DFT results

We ran PET-OMat-S (machine-learned potential) on ordered Cd<sub>0.6</sub>Zn<sub>0.4</sub>Te in R3m ([11-20] axis strained uniaxially by -1.5%) and found that its total energy per atom referenced to zero strain is 1.009 meV per atom and its σ (uniaxial, tension positive) is -0.644 GPa. We ran r2SCAN on WC-type TaN ((10-10) biaxial strain, ε = +0.75%) and found that its mean atomic volume is 10.9 A^3/atom. Experiment gives unstrained TaN (P-6m2) a volume of 10.78 Å³/atom (diffraction). We ran PBEsol on Ni4N in Pm-3m (+2.4% biaxial strain in the (001) plane) (remark: without LO-TO splitting) and found that its maximum zone-center phonon frequency (no LO-TO splitting) is 667 cm^-1. We ran HLE17 on W<sub>2</sub>S<sub>3</sub>O<sub>3</sub> in C2/m and found that its computed band gap is 0.00 eV.